Within DFT (r2SCAN), diaspore (AlO(OH)) (#62) is found to have a V/N of 7.4 Å³ per atom. Measurements on it find a volume of 7.38 Å³/atom (diffraction). Ba₇CoV₆O₂₁Cl₄ (#63) was studied in r²SCAN+U, where its V/N equals 16.9 Å³ per atom.